Crystal	Symmetry	System	Functional	Remark	Result	experimental value
CdAlGe3Si3AsS	R3m	-	r²SCAN	-	energy above competing phases 33 meV/atom	-
PoSr	Fm-3m	-	HSE06	-	computed band gap 2.21 eV	-
AlCo<sub>2</sub>Ge<sub>2</sub>	P4/nmm	-	r²SCAN+rVV10	-	bulk modulus 152 GPa	-
NaMo3Re3Te6Se2	R3	-	HSE06	-	computed band gap 1.43 eV	-
GaPt<sub>5</sub>Zn<sub>4</sub>	Cmmm	spin-orbit: if heavy	the Boltzmann equation for a metal (r²SCAN, scaled by Ziman's formula, with PBEsol's spin-orbit correction)	-	phonon-limited resistivity at 77 K by Ziman's formula in r2SCAN, with any correction for spin-orbit coupling 1.03 μΩ cm	-
BiSnSe2	P4/mmm	(101) surface	r²SCAN+rVV10	-	surface energy 0.11 J/m2	-
B<sub>6</sub>La	Pm-3m	-	r²SCAN	-	formation energy -0.63 eV/atom	formation enthalpy = -400.4 kJ/mol (298 K, solution calorimetry in Pt)
Cr3Ni2N	P4132	-	r²SCAN	-	density 7.38 g/cm³; cohesive energy 4.31 eV/atom; states at Fermi level 0.661 per eV per atom	-
AuLaO<sub>2</sub>	R-3m	-	G₀W₀@r²SCAN (with r²SCAN's spin-orbit coupling added)	-	computed least direct gap by G0W0 with spin-orbit coupling 3.94 eV; computed excess of the least direct gap over the band gap by G0W0 with spin-orbit coupling 0.17 eV	-
orthorhombic BiO<sub>4</sub>Ta(111)	-	-	r²SCAN	-	surface energy 0.93 J/m2	-
B<sub>2</sub>Cr	P6<sub>3</sub>/mmc	-	r²SCAN	-	shear modulus 252 GPa; Young's modulus 585 GPa	B2Cr (P6/mmm): shear modulus = 175 GPa (single crystal, 300 K, rectangular parallelepiped resonance), Young's modulus = 540 GPa
Al<sub>2</sub>O<sub>11</sub>Ta<sub>6</sub>	P-3m1	-	r²SCAN, harmonic	-	lowest optical phonon at Γ (negative if imaginary) by r2SCAN 110 cm⁻¹; highest phonon at Γ without the LO shift by r2SCAN 820 cm⁻¹; lowest phonon among the waves that double the cell (negative if imaginary) by r2SCAN 51 cm⁻¹; most imaginary phonon (negative, or 0 if there is none) by r2SCAN 0 cm⁻¹; top of the phonon spectrum by r2SCAN 875 cm⁻¹; mean phonon frequency by r2SCAN 384 cm⁻¹	-
BaF<sub>6</sub>Te	P2<sub>1</sub>	-	r²SCAN+rVV10	-	volume 14.9 Å³/atom	BaF6Te (Fdd2): volume = 16.11 Å³/atom (diffraction)
Pb2HfSe4	Pbam	temperature: 300	r²SCAN+rVV10	-	lattice thermal conductivity along c at 300 K by the Boltzmann equation in r2SCAN 1.35 W/(m K)	-
PtSSi	P2<sub>1</sub>3	temperature: 300	HSE06	-	lattice thermal conductivity in its best direction at 300 K by the Boltzmann equation in HSE06 46.90 W/(m K); mean lattice thermal conductivity with one isotope of each element at 300 K by the Boltzmann equation in HSE06 48.28 W/(m K); share of the heat-carrying phonons' scattering that is by four-phonon collisions at 300 K by the Boltzmann equation in HSE06 3.1 %; free path beyond which half of the heat is carried at 300 K by the Boltzmann equation in HSE06 262.2 nm; lattice thermal conductivity along a at 300 K by the Boltzmann equation in HSE06 46.90 W/(m K); lattice thermal conductivity along b at 300 K by the Boltzmann equation in HSE06 46.90 W/(m K)	-
Co<sub>2</sub>NPV<sub>3</sub>	P3m1	-	r²SCAN	the magnetic order is undecided	largest atomic moment 2.09 μB; magnetisation 0.55 T; size of the spin polarisation at Fermi level 14 %; lead of parallel spins over the best other order 0.0 meV per magnetic atom	-
GaO<sub>3</sub>Sc	C2/m	temperature: 300, grain: 20	Boltzmann equation in PET-MAD, on a structure that the potential relaxed and DFT didn't	-	mean lattice thermal conductivity in grains of 20 nm at 300 K by the Boltzmann equation in a learned potential 6.98 W/(m K)	-
AlB<sub>3</sub>CaO<sub>7</sub>	Cmme	-	r²SCAN	-	volume 8.5 Å³/atom	volume = 8.51 Å³/atom (diffraction)
TiSi2-type Ge<sub>2</sub>Ti	-	-	r²SCAN	-	shear modulus 92 GPa; Young's modulus 220 GPa	-
β-N<sub>4</sub>Si<sub>3</sub>(11-20)	-	-	r²SCAN	-	ionization energy 5.22 eV	-
CuAu-type CuGaSe<sub>2</sub>	-	-	HSE06	-	computed least direct gap 0.95 eV	CuGaSe2 (chalcopyrite, I-42d): band gap = 1.63 eV (298 K)
Si5C2N4	Cmc21	-	HSE06	-	computed least direct gap 3.34 eV; density 3.17 g/cm³; energy above competing phases 97 meV/atom	-
Hg3S2O7	P1	-	r²SCAN+D4	-	density 5.95 g/cm³; energy above competing phases 54 meV/atom	-
AsGe<sub>2</sub>P<sub>3</sub>Zn<sub>2</sub>(11-1)	C2	-	r²SCAN	-	surface energy 0.83 J/m2	-
orthorhombic InS	-	-	r²SCAN+rVV10	-	formation energy -0.71 eV/atom	formation enthalpy = -140.6 kJ/mol, or -0.7286 eV/atom (298 K)
B82-AlZr<sub>2</sub>	P6<sub>3</sub>/mmc	-	r²SCAN	-	density 5.64 g/cm³; cohesive energy 5.38 eV/atom; states at Fermi level 0.845 per eV per atom	AlZr2 (phase not stated): density = 5.654 g/cm³ (X-ray density)
Be<sub>2</sub>CuNi	Fm-3m	-	r²SCAN+rVV10	-	density 6.43 g/cm³; energy above competing phases 26 meV/atom; cohesive energy 4.46 eV/atom; states at Fermi level 0.36 per eV per atom	-
MgTe<sub>3</sub>Zn	Pnma	temperature: 300	Boltzmann equation in PET-MAD, on a structure that the potential relaxed and DFT didn't	-	mean lattice thermal conductivity at 300 K by the Boltzmann equation in a learned potential 1.77 W/(m K); lattice thermal conductivity in its best direction at 300 K by the Boltzmann equation in a learned potential 2.03 W/(m K); lattice thermal conductivity in its worst direction at 300 K by the Boltzmann equation in a learned potential 1.53 W/(m K); ratio of the best direction's lattice thermal conductivity to the worst's at 300 K by the Boltzmann equation in a learned potential 1.33; mean lattice thermal conductivity with one isotope of each element at 300 K by the Boltzmann equation in a learned potential 1.80 W/(m K); mean width of the phonons, as a share of their frequency, at 300 K by the Boltzmann equation in a learned potential 2.92 %	-
O<sub>4</sub>SeTi	C2/m	-	HSE06	-	computed least direct gap 4.08 eV	-
Bi<sub>2</sub>O<sub>7</sub>TiZr	P4<sub>1</sub>	-	r²SCAN, on the structure from r²SCANh, of the electrons alone, at long wavelengths	-	refractive index in r2SCAN 2.338; birefringence in r2SCAN 0.042	-
Cu<sub>3</sub>Hf<sub>3</sub>Nb<sub>5</sub>	I4mm	-	r²SCAN	-	net magnetic moment 0.00 μB/atom	-
B<sub>4</sub>RuW	Pmma	-	r²SCAN	-	net magnetic moment 0.00 μB/atom	-